Simulation summary

Fe$_{2}$Co$_{3}$Ni$_{3}$B$_{4}$ (Amm2, orthorhombic); MACE-MPA-0 (machine-learned potential); V/N 8.8 Å^3/atom
ordered Sr$_{0.5}$Ca$_{0.5}$N$_{2}$ (C2, monoclinic); DFT (r2SCAN); a 6.456 Å; b-axis lattice constant 4.045 Å; c-axis length 6.649 Å; angle between the a and c axes of the conventional cell 104.0 deg
Ca$_{2}$HgI$_{4}$ (R$\bar{3}$m, rhombohedral), neutral vacant mercury site (Va$_{\mathrm{Hg}}$), 28-atom cell; evGW0@r²SCAN; calculated largest energy gap near the Fermi level 5.690 eV; calculated HOMO-LUMO energy gap ΔE$_{HL}$ 5.690 eV
(1 1 0)-oriented Sc$_{5}$CoGa$_{4}$ surface (P4/mmm, tetragonal), 4.5 Å film; DFT (r2SCAN); surface energy per unit area 1.34 J/m^2
ScRh$_{2}$Pt (P4/mmm, tetragonal), silver dopant on a rhodium site (Ag$_{\mathrm{Rh}}$), 12.5% Ag; DFT (r2SCAN); density of states N(E) averaged over approximately E$_{F}$ ± 0.4 eV 0.843 states/eV per atom
Sr2YCu3O6, (101) film, about 11 Å thick (on the ordered crystal's own axes), with Zn for the outermost Cu; HSE12 (remark: doubtful: this k-mesh is coarse for a metal); WF 3.21 eV
Fe$_{3}$Ge (Fm$\bar{3}$m, cubic), rhenium dopant on an iron site (Re$_{\mathrm{Fe}}$) (next to 4 Fe and 4 Ge), 1 in 24; r²SCAN+rVV10; density of states N(E) averaged over approximately E$_{F}$ ± 0.4 eV 0.765 states/eV per atom; spin polarisation near the Fermi level -43.19 %; net spin magnetisation per cell 54.66 μ_B; largest on-site spin moment 2.768 μ_B
RhPdCuAl (F$\bar{4}$3m, cubic), neutral vacant rhodium site (Va$_{\mathrm{Rh}}$), 32-atom cell, from the pure elements; optB86b-vdW (remark: doubtful: it includes the strain energy of another functional's geometry); formation energy 1.44 eV
ordered RuGe$_{0.25}$Si$_{0.75}$ (P4/mmm, tetragonal), indium dopant on a germanium site (In$_{\mathrm{Ge}}$), 1 in 4; DFT (r2SCAN); density of states N(E) averaged over approximately E$_{F}$ ± 0.4 eV 0.192 states/eV per atom
Hf$_{2}$TaSSe$_{5}$ (Cm, monoclinic), 2D sheet, 1 layer; BEEF-vdW (remark: doubtful); WF 5.17 eV
Hf$_{4}$GaSnN$_{2}$ (P$\bar{6}$m2, hexagonal), tantalum dopant on a hafnium site (Ta$_{\mathrm{Hf}}$) (site 2 of 2), 1 in 16; hybrid DFT (HSE06); density of states N(E) averaged over approximately E$_{F}$ ± 0.4 eV 0.302 states/eV per atom
TaNbMoP3 (Cm), neutral P vacancy (next to 3 Mo, 2 Nb and 1 Ta), 36-atom cell, from the pure elements; r²SCAN+SOC (remark: doubtful: it includes the strain energy of another functional's geometry); formation energy 3.83 eV
(0 1 0)-oriented MgCdSSe surface (Pmc2$_{1}$, orthorhombic), 14.4 Å film; DFT (r2SCAN); conduction band minimum below the vacuum level 4.11 eV
(1 1 0)-oriented Sc$_{5}$CoAg$_{4}$ surface (P4/mmm, tetragonal), 6.9 Å film; hybrid DFT (HSE06) (remark: doubtful); spin polarisation near the Fermi level 12.29 %
(1 1 0)-oriented zinc blende ZnPo surface, 6.7 Å film; hybrid DFT (HSE06); nearest-neighbor distance averaged over all atoms 2.707 Å; slab thickness between the outermost nuclei 4.851 Å; smallest interatomic separation 2.697 Å
Ge$_{4}$Si$_{3}$ (Cm, monoclinic), carbon dopant on a germanium site (C$_{\mathrm{Ge}}$) (site 6 of 8), 1 in 24; SevenNet-l3i5 (machine-learned potential); ΔE$_{sub}$ 1.84 eV
Na4TiO4 (P-1); GW (G0W0@HSE06); calculated largest energy gap near the Fermi level 5.933 eV; calculated HOMO-LUMO energy gap ΔE$_{HL}$ 5.933 eV
Sr$_{2}$Zn$_{3}$Al$_{4}$Si (P$\bar{4}$m2, tetragonal); r²SCAN+SOC; density of states N(E) averaged over approximately E$_{F}$ ± 0.4 eV 0.301 states/eV per atom
(10$\bar{1}$0)-oriented RbKNaSb surface (P$\bar{3}$m1, trigonal), 4.9 Å film; DFT (r2SCAN); calculated bandgap 0.51 eV
Hf$_{4}$ZrS$_{4}$Se$_{6}$, 2D sheet; hybrid DFT (HSE06); conduction band minimum below the vacuum level 4.91 eV
ZrSnS4 (P21), (100) surface, 6.2 Å film; PET-OMAD-S (machine-learned potential); surface energy per unit area 0.28 J/m^2
As$_{2}$Se$_{3}$ (arsenic triselenide) (P$\bar{3}$m1, trigonal), 2D sheet, 3 layers; DFT (LDA); energy of cleavage 0.21 J/m^2
AgBC4N4 (P-43m); DD-RSH-CAM; calculated largest energy gap near the Fermi level 9.162 eV; calculated HOMO-LUMO energy gap ΔE$_{HL}$ 9.162 eV
tungstenite (tungsten disulfide) (P6$_{3}$/mmc, hexagonal); SCAN0; calculated largest energy gap near the Fermi level 2.350 eV; calculated HOMO-LUMO energy gap ΔE$_{HL}$ 2.350 eV [observed: band gap 1.35 eV (indirect, bulk)]
(0 1 0)-oriented antipolar orthorhombic hafnium oxide surface, 5.0 Å film; DFT (r2SCAN); VBM depth below vacuum 7.49 eV
fcc platinum, substitutional molybdenum impurity (Mo$_{\mathrm{Pt}}$), 1 in 27; TM (remark: doubtful: it includes the strain energy of another functional's geometry); ΔE$_{sub}$ -1.56 eV
pyrite-type PtP2 (Pa-3), neutral H interstitial, 24-atom cell, P-rich; DFT (r2SCAN); formation energy 2.13 eV
MgFe6Ge4 (R-3m), (0001) surface, 6.5 Å film; DFT (r2SCAN) (remark: doubtful); density of states N(E) averaged over approximately E$_{F}$ ± 0.2 eV 0.712 states/eV per atom; spin polarisation near the Fermi level -20.95 %
In$_{3}$SnBi (P$\bar{1}$, triclinic), antimony dopant on a tin site (Sb$_{\mathrm{Sn}}$), 1 in 6; r²SCAN+rVV10 (remark: doubtful: it includes the strain energy of another functional's geometry); ΔE$_{sub}$ -0.18 eV
Co$_{8}$PdPtNi$_{4}$ (Pm, monoclinic); EAM (force field); G$_{Hill}$ 62.27 GPa; Young's modulus E in the Hill approximation 167.4 GPa; highest zone-center phonon frequency of the computed cell 307.9 1/cm; energy of mixing ΔE$_{mix}$ (reference states: Co$_{4}$PtNi$_{2}$ and Co$_{4}$PdNi$_{2}$, both in space group R3m) 7.928 meV per atom; polycrystalline Poisson's ratio ν (Hill average) 0.344; longitudinal sound speed in the polycrystalline material 5.068 km s⁻¹
CsTiTeSe (Cc, monoclinic); DFT (r2SCAN); net spin moment 0.25 Bohr magnetons per atom
Li$_{2}$O (lithium oxide) (P4$_{2}$/mnm, tetragonal), (0 0 1) face, 18.4 Å film; hybrid DFT (HSE06); calculated bandgap 4.49 eV [observed: bulk Li2O (Fm-3m): band gap 8.0 eV]